In3GaN3As (P3m1, No. 156); DFT-PBE (remark: doubtful: it includes the strain energy of another functional's geometry); formation energy from the elements 0.17 eV per atom
molybdenum trisulfide (MoS3), nanosheet, -0.75% uniaxial strain along a shortest lattice vector; DFT-HSE06 (remark: doubtful: the cells may differ in a second way, such as a distortion that only some of them made, so their differences needn't come from the stated change); calculated bandgap 2.05 eV
Al3AsSb2 (Cm, No. 8); DFT-PBEsol; harmonic mean of the directional hole effective masses 0.189 m₀; relative energy E_rel (reference: Imm2 ordering) 8.040 meV/atom
ZnSn5Se6 (Cmm2); PET-MAD-S 1.6 (machine-learned potential) (remark: without LO-TO splitting); top zone-centre optical mode 187 cm⁻¹
Sn2OF5 (C2/m); HSE06@PBE; calculated bandgap 2.90 eV
Ga6N5P (Cm, No. 8), +3% biaxial strain in the (001) plane; PET-MAD-S 1.6 (machine-learned potential); cell volume per atom 13.1 Å³ per atom
platinum diselenide (PtSe2), nanosheet, +2% biaxial strain in its plane; RPBE; electron affinity χ 4.37 eV
CoFeN2 (P-4m2); PET-OMat-S (machine-learned potential) (remark: without LO-TO splitting); top zone-centre optical mode 611 cm⁻¹
MnFeCo3Pd3 (P4mm, No. 99); PET-OMat-S (machine-learned potential); cell volume per atom 13.1 Å³ per atom
D022 VAl3 (I4/mmm); DFT-PBE; Fermi-surface average of vF 2.149 10⁵ m/s
ordered MoSe0.5Te1.5 (P-6m2, No. 187), P3m1 order with 15% unlike pairs; DFT (LDA) (remark: doubtful); harmonic mean of the directional hole effective masses 0.961 m₀
fluorite-type cobalt disilicide, -3% biaxial strain in the (001) plane; DFT (LDA); electronic density of states near the Fermi level (within about 0.2 eV) 0.331 states/eV per atom; Fermi-surface average of vF 7.487 10⁵ m/s; strain energy Es 17.53 meV/atom; mean in-plane stress (negative in compression) -7.605 GPa
ordered CsSn0.5Ge0.5I3 (P4/m, No. 83); DFT-PBE; cell volume per atom 46.2 Å³ per atom
MnFeCoNi (Pmm2, No. 25), -0.8% biaxial strain in the (001) plane; DFT-PBEsol; lattice parameter along the a axis 2.417 Å; unit cell dimension b 3.447 Å; length of lattice vector c 4.910 Å; D_calc 9.273 g/cc; average nearest-neighbor distance ⟨dNN⟩ 2.400 Å; shortest Co–neighbor distance in the first coordination shell 2.397 Å
cubic Laves phase LuCo2; DFT-PBE; D_calc 10.97 g/cc; average nearest-neighbor distance ⟨dNN⟩ 2.646 Å; lattice parameter along the a axis 7.078 Å; mean bond length between the Lu site and its 16 nearest neighbours 2.967 Å [measured: a = 7.123 Å (diffraction)]
Au2GeS3 (Cc, No. 9); PET-OMat-S (machine-learned potential); cell volume per atom 25.2 Å³ per atom
InScO3 (Pm-3m, No. 221); DFT-PBEsol; calculated bandgap 0.00 eV
Sn2FeNbO6 (P4/mmm, No. 123); DFT-PBEsol; D_calc 6.646 g/cc; average nearest-neighbor distance ⟨dNN⟩ 2.072 Å; lattice parameter along the a axis 3.931 Å; length of lattice vector c 7.794 Å; mean bond length between the Sn site and its 12 nearest neighbours 2.781 Å
silver orthoborate (Ag3BO3) (R32, No. 155), +2.4% uniaxial strain along [0001]; rSCAN (remark: doubtful: the average over energy may be far from the value at the Fermi level itself, and can even change the other way); electronic density of states near the Fermi level (within about 0.2 eV) 0.218 states/eV per atom
galena (lead sulfide); DFT-PBEsol; D_calc 7.746 g/cc; average nearest-neighbor distance ⟨dNN⟩ 2.949 Å; lattice parameter along the a axis 5.898 Å; mean bond length between the S site and its 6 nearest neighbours 2.949 Å [measured: density 7.5 g/cm³ (cubic), a = 5.95 Å (rock salt)]
crednerite (CuMnO2), +1.5% uniaxial strain along [010]; DFT-PBEsol (remark: doubtful); average Poisson strain -0.483 %
ordered Sc0.5In0.5N (P3m1, No. 156); DFT (LDA); electron effective mass 0.53 m₀
Sc5InAlN7 (Cm, No. 8), -1.6% biaxial strain in the (001) plane; DFT-PBEsol; electron effective mass 0.42 m₀
Na2LaLuS4 (C2/m); HSE06@PBE; calculated Eg (direct) 3.513 eV